Computed values

With DFT-PBEsol, we obtain for hexagonal intermetallic PdNi (space group P-6m2) a net magnetic moment μ of 0.53 Bohr magnetons per atom. Calculations on tetragonal intermetallic Ni₁₂HgAl₃ (space group P4/mmm) with DFT (LDA) yield a net magnetic moment μ of 0.13 Bohr magnetons per atom. With DFT-r2SCAN, we obtain for orthorhombic sodium yttrium manganese fluoride (Na₂YMnF₇) (space group Imma) a net magnetic moment μ of 0.00 Bohr magnetons per atom. With DFT-PBE, we obtain for CaRu2HfO6 (space group R32) a net magnetic moment μ of 0.20 Bohr magnetons per atom. With PBE+U, we obtain for rhombohedral magnesium manganese oxide (Mg₄MnO₅) (space group R-3m) (-1.6% [0001] uniaxial strain) a net magnetic moment μ of 0.50 Bohr magnetons per atom. With DFT-PBEsol, we obtain for FeAl2O4 (space group Fd-3m) (+2.25% biaxial strain in the (001) plane, other dimensions held) a net magnetic moment μ of 0.00 Bohr magnetons per atom. With DFT-r2SCAN, we obtain for orthorhombic intermetallic MnCoPdNi (space group Pmmm) (+1% (001) biaxial strain) a net magnetic moment μ of 1.65 Bohr magnetons per atom. Calculations on rhombohedral intermetallic Y₆Cr₂PtAu₉ (space group R-3) with DFT-PBE yield a net magnetic moment μ of 0.43 Bohr magnetons per atom. With DFT-PBE, we obtain for YNi4Si2 (space group P42/mnm) a net magnetic moment μ of 0.00 Bohr magnetons per atom. With DFT-PBEsol, we obtain for hexagonal intermetallic NiCu (space group P-6m2) (remark: doubtful) a net magnetic moment μ of 0.06 Bohr magnetons per atom. With DFT-PBEsol, we obtain for Cd4CoSe5 (space group R3m) (at 2 GPa) a net magnetic moment μ of 0.24 Bohr magnetons per atom. With PBE+U, we obtain for trigonal cesium manganese vanadium oxide (Cs₃Mn₂VO₈) (space group P-3m1) a net magnetic moment μ of 0.43 Bohr magnetons per atom. Calculations on B2 MnPd (space group Pm-3m) with SCAN (remark: not the ground state) yield a net magnetic moment μ of 2.27 Bohr magnetons per atom. With DFT-PBEsol, we obtain for CoNiO3 (space group R-3) (-4.5% biaxial strain in the (0001) plane, other dimensions held) a net magnetic moment μ of 0.20 Bohr magnetons per atom. Calculations on a freestanding sheet of S2 Te2 V1 W1 (ε_biax = -1.5% in plane) with DFT-PBEsol yield a net magnetic moment μ of 0.07 Bohr magnetons per atom. Calculations on tetragonal intermetallic Ni₁₅Cu₄Ga (space group P4/mmm) with DFT-PBE yield a net magnetic moment μ of 0.34 Bohr magnetons per atom. Calculations on triclinic strontium calcium vanadium oxide (Sr₃Ca₃V₅O₁₅) (space group P1) with DFT-r2SCAN yield a net magnetic moment μ of 0.27 Bohr magnetons per atom. Calculations on monoclinic chromium manganese selenide (Cr₃MnSe₄) (space group P2/m) (+3.6% strain along the [100] axis, no transverse cell relaxation) with RPBE yield a net magnetic moment μ of 0.10 Bohr magnetons per atom. Calculations on monoclinic cadmium manganese telluride (CdMn₅Te₆) (space group C2/m) with LAK yield a net magnetic moment μ of 1.94 Bohr magnetons per atom. Calculations on tetragonal intermetallic Fe₂CoNi (space group P4/mmm) (+1% (100) biaxial strain) with TPSS yield a net magnetic moment μ of 1.97 Bohr magnetons per atom. With DFT-r2SCAN, we obtain for orthorhombic yttrium iron oxide (Y₂Fe₂O₅) (space group Pbam) a net magnetic moment μ of 0.00 Bohr magnetons per atom. With vdW-DF-cx, we obtain for cubic intermetallic FeNi (space group Pm-3m) a net magnetic moment μ of 1.75 Bohr magnetons per atom. In experiments on Fe0.5Ni0.5 (alloy, Fm-3m), the saturation moment per atom is 1.65 μB (magnetisation). Calculations on VZr (space group Pm-3m) with PBE+rVV10L yield a net magnetic moment μ of 0.00 Bohr magnetons per atom. With DFT-PBE, we obtain for monoclinic manganese niobium silicide (MnNbSi₂) (space group P2₁) a net magnetic moment μ of 0.28 Bohr magnetons per atom.